- O3-NaCoO2 (space group R-3m): DFT (PBEsol) E_form -1.40 eV/atom
- Zr4O7Te (space group Pmm2), +2.4% uniaxial strain along [010]: DFT (PBEsol) N(E) within ~0.4 eV of EF 0.069 states/eV per atom, energy relative to the unstrained structure 4.110 meV/atom, uniaxial stress σ (positive in tension) 3.123 GPa
- Zn₃MgO₄ (space group Cm, #8), under biaxial strain of -4.5% in the (100) plane: r2SCAN meta-GGA me* 0.25 m₀
- C (space group Fd3̄m, #227), under biaxial strain of +0.5% in the (111) plane: PET-OMat-S (machine-learned potential) cell volume per atom 5.8 Å³/atom [measured: unstrained C (Fd-3m): volume 5.67 Å³/atom (313 K, diffraction)]
- BiNbTe4 (space group Pmn21): DFT-LDA N(E) within ~0.4 eV of EF 0.469 states/eV per atom
- Co10B4CTe (space group I422), -3% biaxial strain in the (001) plane, other dimensions held: DFT (PBE) total magnetic moment per atom 0.13 μB/atom
- WO₃ (space group Pm3̄m, #221), under uniaxial strain of -4.5% in the [001] direction: DFT (PBE) energy relative to the unstrained structure 63.02 meV/atom, uniaxial stress σ (positive in tension) -34.46 GPa
- Ga₂PAs (space group P4̄m2, #115), under biaxial strain of +1% in the (100) plane: DFT (PBEsol) (remark: without LO-TO splitting) highest phonon wavenumber at q = 0 (without LO–TO splitting) 352 cm^-1
- Al₂In₄B₂Sb₃As₅ (space group P1, #1): r2SCAN meta-GGA cell volume per atom 25.1 Å³/atom
- defect chalcopyrite HgAl2Se4 (space group I-4), +1.5% biaxial strain in the (110) plane: DFT (PBEsol) (remark: without LO-TO splitting) highest phonon wavenumber at q = 0 (without LO–TO splitting) 367 cm^-1
- TaScO₄ (space group Cmc2₁, #36), under uniaxial strain of +1.2% in the [100] direction: DFT (PBE) energy relative to the unstrained structure 0.864 meV/atom, uniaxial stress σ (positive in tension) 2.026 GPa
- Ga₂SeS (space group R3m, #160), under +3.38% shear between [11̄00] and [0001]: PBE+D3(BJ) (remark: without LO-TO splitting) highest phonon wavenumber at q = 0 (without LO–TO splitting) 331 cm^-1 [measured: unstrained GaSe0.5S0.5 (alloy, layered hexagonal, P63/mmc): highest zone-centre phonon 340 cm⁻¹ (Raman spectroscopy)]
- Na₂LiSbI₆ (space group P4/m, #83): MS2 calculated E_gap 0.22 eV
- half-Heusler NiTiSi: DFT (PBE) softest optical mode frequency at q = 0 (negative if unstable) 293.5 cm^-1
- cubic ZrBaO₃ (space group Pm3̄m, #221), lattice fixed to that of SrZrO₃: DFT (PBE) calculated E_gap 3.24 eV [measured: unstrained ZrBaO3 (cubic perovskite, Pm-3m): band gap 5.3 eV]
- BiSbSe₂Te, sheet, ε = +4% along the shortest lattice translation, zero transverse strain: DFT (PBEsol) average nearest-neighbor distance ⟨dNN⟩ 2.882 angstrom, z_max − z_min of the atomic positions 7.036 angstrom, shortest Te–neighbor distance in the first coordination shell 3.142 angstrom, largest Te–ligand distance in the first coordination shell 3.228 angstrom
- high-temperature tetragonal NbPO₅, under +2.25% shear between [001] and [100]: DFT (PBE) me* 1.69 m₀
- PdRb₂Cl₄ (space group P4/mmm, #123), under biaxial strain of +0.8% in the (001) plane: DFT (PBE) cell volume per atom 34.5 Å³/atom
- Co₃Nd₂Ge₅ (space group Ibam, #72): DFT (PBE) cell volume per atom 17.1 Å³/atom
- L10 FePt (space group P4/mmm), +1% biaxial strain in the (001) plane, other dimensions held: DFT-LDA N(E) within ~0.2 eV of EF 0.743 states/eV per atom, mean magnitude of the group velocity on the Fermi surface 4.496 10⁵ m/s, spin polarization P close to the Fermi level -21.11 %, highest spin magnetic moment among all atomic sites 2.711 μ_B, energy relative to the unstrained structure 4.316 meV/atom, average in-plane stress (σxx + σyy)/2 (tensile > 0) 5.390 GPa [measured: FePt (P4/mmm): ordered moment 2.8 μB (for Fe, by neutron diffraction, on a bulk sample)]
- AlGaN₂ (space group P3m1, #156), under biaxial strain of +0.5% in the (101̄0) plane: LAK calculated E_gap 3.38 eV
- ZnLi₃ (space group Fm3̄m, #225): DFT (PBE) cell volume per atom 16.5 Å³/atom
- MnKRbF₄ (space group I4mm, #107): CHGNet 0.3.0+D3(BJ) (machine-learned potential) softest optical mode frequency at q = 0 (negative if unstable) 69.40 cm^-1
- NbOS (space group Cmmm): WC E_form -1.80 eV/atom